Computed values

Calculations on Ga2AlSb3 (I-4m2) with PBEsol on HSE06 bands with spin–orbit coupling yield a directionally averaged electron mobility at 300 K of 13010 cm²/(V s), an electron mobility (⊥ c, 300 K) of 13450 cm²/(V s), a 300 K electron mobility along the crystallographic c-axis of 12120 cm²/(V s), a directionally averaged hole mobility at 300 K of 758.9 cm²/(V s), a μh (⊥ c, 300 K) of 766.2 cm²/(V s) and a hole drift mobility μp (∥ c, T = 300 K) of 744.4 cm²/(V s).
With DFT-LDA, we obtain for CsZnScF6 (P312) a formation energy per atom of -3.36 eV/atom.
Calculations on Ba2MgCl6 (P-62m) with r2SCAN meta-GGA (remark: without LO-TO splitting) yield a top zone-centre optical mode of 256 cm^-1.
With HSE06 hybrid DFT, we obtain for AlO (Imm2) a theoretical direct band gap of 3.317 eV.
With rSCAN, we obtain for LiHfRhPb (F-43m) a theoretical direct band gap of 1.780 eV.
Calculations on TiWTaC3 (P3m1) with r2SCAN meta-GGA yield a formation energy per atom of -0.59 eV/atom.
With evGW@r2SCAN, we obtain for CaSbO2Cl (P2_1/m) ((001) in-plane biaxial strain of +2%, no out-of-plane cell relaxation) a theoretical direct band gap of 6.104 eV.
With HSE12, we obtain for V2MoO8 (Cmm2) ((001) plane strained biaxially by -1%) a theoretical direct band gap of 3.183 eV.
With DFT-LDA, we obtain for Cd2SnSiBi4 (I-4) a density of states N(E) averaged over approximately EF ± 0.2 eV of 0.102 states/eV per atom.
Calculations on Ca3STe2 (I4/mmm) with rev-vdW-DF2 yield a hole effective mass (harmonic mean over directions) of 0.330 m₀.
With SevenNet-l3i5 (machine-learned potential), we obtain for B2NP (R3m) (remark: without LO-TO splitting) a top zone-centre optical mode of 1047 cm^-1.
With DFT (PBEsol), we obtain for HfHgSe2 (R-3m) a formation energy per atom of -0.93 eV/atom.
Calculations on ScNbO4 (C2/m) ((001) plane strained biaxially by +1.6%) with DFT (PBEsol) yield a volume of 13.9 Å³/atom.
Measurements on TiS2 (C6, P-3m1) find an optical gap of 0.7 eV (298 K, Ti1+xS2, x near 0). With PBEsol+DMFT, we obtain for c-TiS2 a theoretical energy band gap of 0.00 eV.
Calculations on CrVCoSi (F-43m) with DFT (PBEsol) yield a density of states N(E) averaged over approximately EF ± 0.2 eV of 0.414 states/eV per atom, an average Fermi velocity of 1.522 10⁵ m/s, a modulus of rigidity (Hill average) of 117.7 GPa, a Young's modulus (Voigt–Reuss–Hill average) of 305.6 GPa, a C11 of 419.5 GPa and a C12 of 169.6 GPa.
With MACE-MPA-0+D3(BJ) (machine-learned potential), we obtain for YBiO2I2 (P4mm) (+2% biaxial strain in the (001) plane) (remark: without LO-TO splitting) a top zone-centre optical mode of 454 cm^-1.
Calculations on NaLi2Sb (R3m) with PET-OMat-S (machine-learned potential) yield a volume of 25.4 Å³/atom.
With PET-OMAD-S (machine-learned potential), we obtain for Sc6Sn2SiTe3 (C2/m) (at 1 GPa) a volume of 23.5 Å³/atom.
Calculations on YPd2AlGa2 (P-3m1) (on the lattice of YPd2ZnGa2) with DFT-LDA yield a density of states N(E) averaged over approximately EF ± 0.2 eV of 0.483 states/eV per atom.
Experimentally, unstrained SiC (R3m) has a volume of 10.36 Å³/atom (diffraction). With Tersoff (force field), we obtain for SiC (Imm2) ((010) plane strained biaxially by +2.25%) (remark: doubtful: it relaxed to a cell whose proportions differ from the given one's by over 8%) a volume of 10.7 Å³/atom.
With HSE06 hybrid DFT, we obtain for Cs2Li3At5 (C2/m) ((100) plane strained biaxially by +2.4%) a maximum first-shell At–neighbour separation r_max of 2.890 angstrom and a lattice strain perpendicular to the (100) planes of -2.103 %.
With mBEEF, we obtain for Cd4SSe2Te (Pmm2) a me* of 0.12 m₀.
With HSE06 hybrid DFT, we obtain for SrCd2F6 (P-31m) a theoretical direct band gap of 6.458 eV.
With r2SCAN+SOC, we obtain for CaLaPdZn2 (Imm2) ((100) plane strained biaxially by -1.2%) a density of states N(E) averaged over approximately EF ± 0.2 eV of 0.639 states/eV per atom, a strain energy per atom of 2.257 meV/atom and an average in-plane stress (tensile positive) of -1.373 GPa.